Computed values

compound, symmetry, system, functional, remark, result, experiment
Si3C, C2/m, "+1.5% biaxial strain in the (001) plane, other dimensions held", DFT (LDA), -, "electronic density of states near the Fermi level (within about 0.2 eV) 0.248 states/eV per atom; strain energy 4.435 meV per atom; average in-plane normal stress (+ tensile, − compressive) 3.227 GPa", -
hexagonal Sr2Ag2PAs, "P-6m2, #187", P = 1 GPa, r2SCAN0, -, atomic volume 24 Å³/atom, -
rhombohedral Ga5AlP2As4, "R3, #146", uniaxial strain ε = +3.6% along [1-100], hybrid DFT (HSE06), -, lattice parameter a 7.018 Å; length of lattice vector c 19.45 Å; D_calc 4.534 g/cc; mean nearest-neighbour distance 2.414 Å; smallest first-neighbour distance of phosphorus 2.388 Å; longest center-to-vertex distance in the P coordination polyhedron 2.427 Å, -
monoclinic La3YSe8, "Cm, #8", -, DFT-PBEsol, -, bulk modulus 61 GPa, -
orthorhombic TiV2C2, "Immm, #71", -, DFT (r2SCAN), -, bulk resistivity at room temperature 17 micro-ohm cm, -
NaCsTe, F-43m, -, DFT-PBEsol, -, E_f -0.8 eV/atom, -
tetragonal YZrIr2Al, "I-4m2, #119", uniaxial strain ε = -1.2% along [001], HSEsol+SOC, -, computed electronic band gap 0.0 eV, -
cubic ZnSn2, "Fm-3m, #225", -, PET-OMat-S (machine-learned potential), without LO-TO splitting, ω_max(Γ) 103 1/cm, -
tetragonal Ti3Ag, "P4/mmm, #123", -, hybrid DFT (HSE06), -, E_f 0.0 eV/atom, -
trigonal GeVAsO6, "P312, #149", -, PET-OMat-S (machine-learned potential), -, lowest optical phonon frequency at Γ (imaginary shown as negative) -116.9 1/cm, -
cubic BaSrGe, "F-43m, #216", -, DFT (r2SCAN), without LO-TO splitting, ω_max(Γ) 115 1/cm, -
tetragonal Ba2GeO4 (barium orthogermanate), "I4/mmm, #139", -, SOGGA11-X, -, computed electronic band gap 6.2 eV, -
monoclinic LiCdInSe3, "Cm, #8", "+2.4% (001) biaxial strain, out-of-plane dimension fixed", DFT (r2SCAN), -, mean nearest-neighbour distance 2.605 Å; smallest first-neighbour distance of selenium 2.563 Å; longest center-to-vertex distance in the Se coordination polyhedron 2.724 Å, -
monoclinic SO3 (sulfur trioxide), "P21/c, #14", -, optPBE-vdW, -, atomic volume 13 Å³/atom, volume 13.78 Å³/atom (diffraction)
rhombohedral MgHg2ZnTe4, "R3m, #160", -, DFT (LDA), -, effective mass of electrons 0.03 m₀, -
rhombohedral TiSnPtS6, "R3, #146", (0001) in-plane biaxial strain of -1.2%, r2SCAN+D3(BJ), -, lattice parameter a 6.051 Å; length of lattice vector c 17.48 Å; D_calc 4.979 g/cc; mean nearest-neighbour distance 2.406 Å; smallest first-neighbour distance of sulfur 2.387 Å; longest center-to-vertex distance in the S coordination polyhedron 2.568 Å, -
monoclinic VMoSi3Ge, "Cm, #8", -, PET-MAD-S 1.6 (machine-learned potential), -, atomic volume 13 Å³/atom, -
GaInS2, R3m, -, MACE-MPA-0 (machine-learned potential), without LO-TO splitting, ω_max(Γ) 293 1/cm, -
tetragonal ordered Sn0.5Ge0.5O2, "I-4m2, #119", -, GW (G0W0 from r2SCAN), -, computed lowest direct band-gap energy E_dir 4.194 eV, -
Y2O2S, P63/mmc, -, DFT-PBEsol, without LO-TO splitting, ω_max(Γ) 553 1/cm, -
CuAu-ordered CuInS2, P-4m2, -1% biaxial strain in the (001) plane, DFT (r2SCAN), without LO-TO splitting, ω_max(Γ) 310 1/cm, unstrained CuInS2 (I-42d): highest zone-centre phonon 328 cm⁻¹ (infrared spectroscopy)
tetragonal SrCuGe3, "I4mm, #107", -, AM05, -, electronic density of states near the Fermi level (within about 0.2 eV) 0.232 states/eV per atom, -
B2 ruthenium aluminide, "Pm-3m, #221", (110) in-plane biaxial strain of +1.5%, DFT (LDA), without LO-TO splitting, ω_max(Γ) 331 1/cm, -
cubic ordered MgTe0.25Se0.75, "Pm-3m, #221", -, DFT-PBEsol, without LO-TO splitting, ω_max(Γ) 277 1/cm, -
rocksalt silver chloride, "Fm-3m, #225", "ε = +1.6% along [111], all other strain components zero", RS-DDH, -, computed electronic band gap 2.9 eV, unstrained AgCl (Fm-3m): band gap 3.2 eV (indirect)
MgZn4SeTe4, Imm2, -1.2% uniaxial strain along [001], DFT (r2SCAN), -, atomic volume 28 Å³/atom, -
rhombohedral Ni4Au, "R-3m, #166", P = 2 GPa, DFT (r2SCAN), -, ΔV/V_0 -1.025 %, -
Mg2Pb3S3Se2, R-3m, "+2% biaxial strain in the (10-10) plane, other dimensions held", DFT (r2SCAN), -, "strain energy 8.222 meV per atom; average in-plane normal stress (+ tensile, − compressive) 2.607 GPa", -
cubic Rh2CuGe, "Fm-3m, #225", -, rev-vdW-DF2, -, electronic density of states near the Fermi level (within about 0.2 eV) 0.427 states/eV per atom; mean Fermi speed 4.866 10⁵ m/s, -
monoclinic ZnTa2O6 (zinc tantalate), "C2/m, #12", -, r2SCAN+D3(BJ), -, atomic volume 12 Å³/atom, ZnTa2O6 (Pbcn): volume 11.32 Å³/atom (diffraction)
tetragonal LiBa4CuC2O10, "I-42m, #121", uniaxial strain ε = +1.5% along [100], DFT (r2SCAN), without LO-TO splitting, ω_max(Γ) 1454 1/cm, -
monoclinic Cs4H4Se3S, "Cm, #8", -, DFT (r2SCAN), -, "relative permittivity ε_r (electronic contribution, averaged over directions) 2.806; static refractive index n(0) averaged over directions 1.675", -